Computed values

(110) Ba3Sr surface (Fm-3m), 6.8 Å film; PBE; electron work function: 2.4 eV
HfZrO3Te, neutral missing oxygen atom (site 3 of 3) in a sheet, 24-atom cell; PBEsol; thickness between the outermost atoms: 5.718 Å; average outward displacement of the defect's nearest neighbors: 0.002 Å; largest host-atom relaxation distance: 0.043 Å
zinc-blende InAs (F-43m); PET-OMat-S+D3(BJ) (machine-learned potential); cell volume per atom: 29 A^3/atom; vs measured: volume 27.79 Å³/atom (diffraction)
Zr2NbN3 (P-3m1), F substituting for N (next to 6 Zr), 1 in 12; PBE; lattice constant a: 3.232 Å; lattice parameter c: 7.850 Å; mean dopant-site bond length (CN = 6): 2.459 Å; ΔV_atom/V_atom: 1.559 %
β-NaS (P63/mmc), (11-20) surface, 11.2 Å film; PBEsol; specific surface energy: 0.4 J m⁻²
HfZrO4 (Cmmm), neutral O vacancy (next to 1 Hf and 2 Zr), 24-atom cell; PBE; calculated maximum bandgap in the neighbourhood of the Fermi energy: 2.547 eV; calculated energy separation between the highest filled and lowest empty states: 0.708 eV
(11-20) CdAg surface (P-6m2), 10.5 Å film; PBEsol (remark: doubtful); near-Fermi-level density of states (DOS, window half-width ≈ 0.2 eV): 0.341 states/eV per atom
(100) SnCd2Te3 surface (I4/mmm), 4.4 Å film; PBE; specific surface energy: 0.1 J m⁻²
TiIn3O6 (R3); PBE+rVV10L; maximum spin magnetic moment on a single atom: 0.330 μB
Ag12Sn3Sb (Pmm2), magnesium substitutional on silver (site 3 of 8), 4.17% Mg; PBEsol; near-Fermi-level density of states (DOS, window half-width ≈ 0.4 eV): 0.251 states/eV per atom
CoCu (P2/m); PBEsol; lattice constant a: 4.387 Å; cell parameter along the b axis: 2.446 Å; lattice parameter c: 6.075 Å; density ρ: 9.362 g/cm³; mean nearest-neighbor separation: 2.425 Å; β angle of the conventional unit cell: 90.44 degrees
ZrPt3Si4 (Pm), arsenic substitutional on silicon (site 3 of 4), 1 in 16; PBEsol (remark: doubtful: it includes the strain energy of another functional's geometry); substitution energy E_sub: 0.4 eV
TiPd2Ag (Pmmn); MACE-MPA-0 (machine-learned potential); enthalpy of formation: -0.4 eV per atom
MgZn4O5 (R3m), neutral missing oxygen atom (site 4 of 5), 30-atom cell, from the pure elements; PBE+D4 (remark: doubtful: it includes the strain energy of another functional's geometry); formation energy: 3.8 eV
CdIn2Se4 (P-42m), neutral F interstitial, 28-atom cell; PBEsol; largest host-atom relaxation distance: 0.207 Å
(11-20) Cd5SeTe4 surface (R3m), 4.5 Å film; PBEsol; specific surface energy: 0.2 J m⁻²
SbI3Cl8 (P-1), O substituting for Cl (site 2 of 4), 1 in 24; HSE06@PBE; calculated energy separation between the highest filled and lowest empty states: 1.178 eV; net spin magnetic moment per cell: 1 μB; maximum spin magnetic moment on a single atom: 0.254 μB
NaLi3C2O6 (C2/m); MACE-MPA-0 (machine-learned potential); cell volume per atom: 12 A^3/atom
CdZnS2 (R3m), (11-20) surface, 4.0 Å film; PBE; specific surface energy: 0.3 J m⁻²
InGaSSe (Cm); rev-vdW-DF2; hole effective mass (harmonic mean over directions): 0.221 m0
Si5Ge7N16 (P1), carbon substitutional on nitrogen (site 10 of 16), 1 in 16; PBEsol; calculated maximum bandgap in the neighbourhood of the Fermi energy: 2.006 eV; calculated energy separation between the highest filled and lowest empty states: 0.787 eV
Ag2CuAl3 (P3m1), neutral antisite copper on the aluminum sublattice (next to 3 Ag and 9 Al), 24-atom cell; PBE; average outward displacement of the defect's nearest neighbors: -0.018 Å; largest host-atom relaxation distance: 0.043 Å
(110) NaAgO surface (F-43m), 6.0 Å film; PBE; electron affinity (EA): 3.5 eV
Fe2Cu4PtNi (Amm2); PET-OMat-S (machine-learned potential); bulk modulus: 158 GPa